DFT results

Pb3Hg3S2Te4 (space group P3m1) | vdW-DF3-opt1 | cell volume per atom: 36.3 A^3/atom
AuTaS3 (space group Cmcm), at a pressure of 8 GPa | r²SCAN | calculated bandgap: 0.00 eV
Mn2CoGe (space group P4/mmm), -1.5% (001) biaxial strain | DFT-LDA | magnetization M: 1.33 Bohr magnetons per atom [lab value: unstrained Mn2CoGe (F-43m): saturation moment per atom 0.7475 μB (polycrystal, 5 K, SQUID)]
NiAg4Al5 (space group P3m1) | EAM (force field) (remark: doubtful: it relaxed to a cell whose proportions differ from the given one's by over 8%) | C44: 21.22 GPa | Poisson's ratio νH in the Hill approximation: 0.357
TiNb6 (space group I4/mmm) | r²SCAN | D(E) averaged from about 0.2 eV below to about 0.2 eV above EF: 1.600 states/eV per atom
Sc5AuAg4 (space group P4/mmm) | PET-OMat-S (machine-learned potential) | cell volume per atom: 20.2 A^3/atom
AlIn2Sb3 (space group Imm2), ε_[100] = +2%, uniaxial | GGA-PBEsol | D(E) averaged from about 0.4 eV below to about 0.4 eV above EF: 0.349 states/eV per atom | total energy per atom referenced to zero strain: 4.457 meV per atom | uniaxial tensile stress (negative in compression): 2.736 GPa
Ti5Te8 (space group C2/m) | AM05 | heat of formation: -0.75 eV per atom
wurtz-stannite Ag2HgGeS4 (space group Pmn21) | GGA-PBEsol | median energy of optical transitions: 4.121 eV
Pt3Se4Te2 (space group Cm), at 6 GPa | r2SCAN+D3(BJ) | calculated bandgap: 0.00 eV
Rb2VCl2Br4 (space group I4/mmm), moments aligned in the same direction | DFT-LDA | calculated bandgap: 0.00 eV
C2Cl4N3P (space group Cmcm), at a pressure of 1.5 GPa | HSE06+D3 | maximum distance from P to its first-shell neighbors: 1.607 Å | ΔV/V: -11.31 %
C5H8NO3PS (space group P21/c) | r2SCAN+D3(BJ) (remark: doubtful) | average electron effective mass: 8.18 mₑ
Sr2CoZnO2Se2 (space group P3m1) | r²SCAN | harmonic average of the effective mass of holes over crystal directions: 0.512 mₑ | maximum site-projected spin moment: 2.475 Bohr magnetons
MgTaPdAu (space group P4mm) | r²SCAN | cell volume per atom: 16.6 A^3/atom
C4H10N2S4 (space group P21/c), +1.5% shear strain between [010] and [001] | DFT-LDA | average electron effective mass: 1.30 mₑ